Simulation summary

- GdNi9Pb2 (space group P4/mbm): PBE+U formation energy per atom -0.1 eV/atom
- Al₃Ga₃P₂As₄ (space group P3m1, trigonal): optB88-vdW me* 0.10 m0
- GaAl2BN4 (space group Amm2): r2SCAN+D3(BJ) theoretical Eg^dir 2.372 eV
- NiPdGeSi (space group Pmn21): SevenNet-0 (machine-learned potential) (remark: doubtful: it relaxed to a cell whose proportions differ from the given one's by over 8%) bulk modulus K 140 GPa
- ordered AgTa₀.₅Nb₀.₅O₃ (space group R3, rhombohedral): PBE wavenumber of the lowest-lying optical phonon at the Brillouin zone centre (negative if imaginary) 63.49 cm⁻¹
- VTa₃O₁₀ (space group Pm, monoclinic), under biaxial strain of +1.6% in the (001) plane, other dimensions fixed: r2SCAN directionally averaged hole effective mass (harmonic mean) 2.486 m0, strain energy Es 7.495 meV atom⁻¹, half-trace of the in-plane stress tensor (compression negative) 5.680 GPa
- silver nitrite (AgNO₂) (space group Imm2, orthorhombic), uniaxial strain ε = +2.4% along [100]: rev-vdW-DF2 me* 1.67 m0
- AgAu (space group Fd3̄m, cubic): PBE formation energy per atom 0.0 eV/atom [lab value: Ag0.5Au0.5 (alloy, Fm-3m): formation enthalpy -0.95 kcal/mol (solid solution)]
- RhCoRu (space group I4mm, tetragonal): PET-OMat-S (machine-learned potential) mean atomic volume 13 A^3/atom
- AgCo (space group P4/mmm, tetragonal), cell parameters taken from CoPt: LDA (VWN) N(E) within ~0.2 eV of EF 1.249 states/eV per atom, degree of spin polarisation around EF -75.86 %, maximum atom-resolved spin moment 1.624 μB
- GaBP₂ (space group P3m1, trigonal), under biaxial strain of +1% in the (0001) plane: PBEsol out-of-plane strain normal to (0001) -0.256 %
- Al₈C₃N₄ (space group R3̄m, rhombohedral), P = 5 GPa: PBEsol mean atomic volume 11 A^3/atom [lab value: Al8C3N4 (R-3m) at ambient pressure: volume 10.93 Å³/atom (diffraction)]
- tungsten digermanide (WGe₂) (space group I4/mmm, tetragonal), P = 4.5 GPa: PW91 N(E) within ~0.2 eV of EF 0.265 states/eV per atom, mean Fermi velocity ⟨vF⟩ 4.666 10⁵ m/s
- Co4GaBi (space group P-6m2): PBE N(E) within ~0.2 eV of EF 1.620 states/eV per atom, degree of spin polarisation around EF -58.77 %, maximum atom-resolved spin moment 1.331 μB
- In3GaSbP3 (space group R3m), -1% biaxial strain in the (0001) plane: PBE wavenumber of the lowest-lying optical phonon at the Brillouin zone centre (negative if imaginary) 53.93 cm⁻¹
- wurtzite InP (space group P63mc): SCAN mean atomic volume 25 A^3/atom [lab value: InP (F-43m): volume 25.03 Å³/atom (diffraction)]